Computed values

r²SCAN predicts that VTaGe4 (space group P-1) has a volume of 15 A^3/atom.

GGA-PBEsol predicts that Cd4Zn2SeS3Te2 (space group No. 5) (biaxially strained by -1.5% in the (001) plane) has a volume of 26 A^3/atom.

LDA gives AgLiTe (space group No. 62) a volume of 20 A^3/atom.

LDA gives TiCdGa2 (space group No. 123) a volume of 16 A^3/atom.

r²SCAN predicts that Ga2AlInAs3Sb (space group No. 8) (biaxially strained by -1% in the (100) plane) has a volume of 25 A^3/atom.

SevenNet-0 (machine-learned potential) gives Zr3Si (space group I4/mmm) a volume of 20 A^3/atom.

r²SCAN gives CaF2-type platinum dialuminide (-3.6% [001] uniaxial strain) a volume of 17 A^3/atom. Measurements on unstrained PtAl2 (Fm-3m) find a volume of 17.20 Å³/atom (diffraction).

r²SCAN gives MgCdZnO3 (space group P3m1) (-1.5% biaxial strain in the (0001) plane) a volume of 13 A^3/atom.

rVV10 gives GeSc2STe3 (space group No. 160) a volume of 27 A^3/atom.

BEEF-vdW predicts that TaIrPtZn (space group No. 119) has a volume of 15 A^3/atom.

HSE predicts that AlIn3N2PAs (space group No. 8) has a volume of 19 A^3/atom.

optB88-vdW gives Al2PSb (space group No. 160) (+2.25% [0001] uniaxial strain) a volume of 26 A^3/atom.

r2SCAN+D3(BJ)-ATM gives Rb2H2Te (space group No. 15) a volume of 30 A^3/atom.

OFR2 predicts that Zn2SnSe4 (space group No. 82) has a volume of 25 A^3/atom.

r²SCAN predicts that cubic cadmium peroxide (biaxially strained by -3.6% in the (110) plane) has a volume of 12 A^3/atom.

SG4 predicts that MgRuGa (space group Pmmm) has a volume of 18 A^3/atom.

r²SCAN gives CdHg3Te4 (space group No. 38) a volume of 35 A^3/atom.

MACE-MPA-0 (machine-learned potential) predicts that W4TiN5 (space group No. 187) has a volume of 10 A^3/atom.

HSE gives TaW3Mo2 (space group No. 35) a volume of 16 A^3/atom.

HISS gives Nb3Mo2WB6 (space group No. 5) a volume of 11 A^3/atom.

MACE-MPA-0 (machine-learned potential) predicts that K2AuBr2Cl2 (space group No. 65) has a volume of 34 A^3/atom.

rVV10 gives Y4Ge2BrCl3 (space group No. 8) a volume of 27 A^3/atom.

r²SCAN gives Ti5VC6 (space group No. 164) a volume of 10 A^3/atom.

optPBE-vdW gives Mg4AsPN6 (space group No. 8) a volume of 12 A^3/atom.

r²SCAN predicts that Au3InSnBi (space group No. 146) has a volume of 23 A^3/atom.

TM predicts that Sc3AlN (space group No. 65) has a volume of 17 A^3/atom.

optB88-vdW gives HfSn2S6 (space group R-3) (at 0.5 GPa) a volume of 23 A^3/atom.

GGA-PBEsol gives SiWCN (space group P3m1) a volume of 11 A^3/atom.

PET-OMat-S+D3(BJ) (machine-learned potential) predicts that AuHS (space group No. 39) has a volume of 18 A^3/atom.

r²SCAN predicts that W4Cu (space group No. 87) has a volume of 15 A^3/atom.

PET-OMat-S (machine-learned potential) predicts that zinc blende magnesium telluride (biaxially strained by +1.6% in the (001) plane) has a volume of 35 A^3/atom. As measured, unstrained MgTe (P63mc) has a volume of 33.00 Å³/atom (diffraction).

LDA gives diiron silicide (Fe2Si) (space group No. 164) a volume of 10 A^3/atom.